BLYP gives hcp Sn [P63/mmc] (at 1.5 GPa) an average volume per atom of 30.5 Å³ per atom. Experiment gives Sn (I41/amd) at ambient pressure a volume of 27.06 Å³/atom (298 K, diffraction).

MS2 predicts that Cu₃MgO₄ [#215] (under 16 GPa) has a total magnetic moment per atom of 0.37 μB/atom.

GW (G0W0 from PBEsol) predicts that SnPbO₃ [#99] has a computed E_gap of 2.54 eV. In the lab, SnPbO3 (Fd-3m) shows a band gap of 2.8 eV (powder, UV-vis diffuse reflectance).

LDA gives a sheet of NbWReS6 (+3.6% biaxial strain in its plane) a conduction band minimum below the vacuum level of 5.20 eV.

GGA-PBE gives Co₃Nb [#221] (lattice fixed to that of NbRu₃) a total magnetic moment per atom of 0.45 μB/atom. In the lab, unstrained Co3Nb (C15, Fd-3m) shows a saturation moment per atom of 0.128 μB.

rSCAN gives Ti₂PbCaO₆ [#44] (remark: doubtful) an electron effective mass m* of 0.91 mₑ.

Stillinger-Weber (force field) predicts that ordered Hg₀.₅Zn₀.₅S [#186] has a C44 of 22.87 GPa, a Poisson's ratio (Voigt–Reuss–Hill average) of 0.354, a polycrystalline longitudinal elastic wave velocity vl of 4.497 km s⁻¹, a transverse acoustic velocity vT in polycrystalline form of 2.139 km s⁻¹ and a Debye characteristic temperature from elastic data of 254.4 K.

WC gives ordered Hf₀.₇₅Zr₀.₂₅O₂ [#25] (under biaxial strain of +2.25% in the (100) plane, other dimensions fixed) (remark: doubtful: the result may have an error that comes from the set-up or the analysis) an electron effective mass m* of 1.02 mₑ.